Calculated properties

cubic NbMo7 (space group No. 229); r2SCAN-L; mean atomic volume 16.1 Å³ per atom
rhombohedral Al7P2Bi3Sb2 (space group No. 160); r2SCAN+rVV10; mean atomic volume 27.7 Å³ per atom
monoclinic HgZnSe2 (space group No. 8), under an applied pressure of 2 GPa; DFT (r2SCAN); mean atomic volume 25.0 Å³ per atom
monoclinic Ga2Al2P3Sb (space group No. 5); DFT (r2SCAN); mean atomic volume 22.3 Å³ per atom
orthorhombic Ti3WPd2 (space group No. 65), under an applied pressure of 4.5 GPa; DFT (LDA); mean atomic volume 14.6 Å³ per atom
monoclinic Cd2Hg2SeS3 (space group No. 5); hybrid DFT (HSE06); mean atomic volume 26.6 Å³ per atom
TaFePtPd (space group I-4m2); DFT-PBEsol; mean atomic volume 14.3 Å³ per atom
anti-Ruddlesden-Popper Ca4Sb2O (space group No. 139); PET-MAD-S 1.6 (machine-learned potential); mean atomic volume 25.6 Å³ per atom; vs expt.: volume = 25.53 Å³/atom (diffraction)